DFT results

hybrid DFT (HSE06) run on Mo3Au5 (Cmmm, No. 65), pressure: 6 GPa finished: mean atomic volume = 16.3 A^3/atom
SCAN run on o-Ni4B3, pressure: 6 GPa finished: DOS near EF (about ±0.4 eV) = 0.320 states/eV per atom
DFT (LDA) run on HfZrPtS6 (P3m1, No. 156) (remark: doubtful: the gap is so narrow that the bands may be crossed or inverted) finished: calculated minimum direct band gap = 0.985 eV
DFT (PBEsol) run on Ta5V3N8 (Amm2, No. 38) finished: mean atomic volume = 9.7 A^3/atom
DFT (PBEsol) run on Ba2HfSe4 (I4/mmm) finished: hole effective mass (harmonic mean over directions) = 0.700 m₀
DFT (PBEsol) run on CeAuGe (P63mc, No. 186), -1.6% equibiaxial strain in (11-20) finished: spin polarization near EF = 86.14 %, maximum atom-resolved spin moment = 0.796 μB, elastic strain energy = 5.703 meV atom⁻¹, mean in-plane normal stress in the tension-positive convention = -2.476 GPa [observed: unstrained CeAuGe (P63mc): ordered moment = 1.1 μB (for Ce, neutron powder diffraction)]
DD-r²SCANH run on Rb2ZrI3Br3 (R-3m) finished: calculated minimum direct band gap = 4.049 eV
DFT (r2SCAN) run on K2FeSe2O6 (R-3m) finished: formation enthalpy = -1.38 eV per atom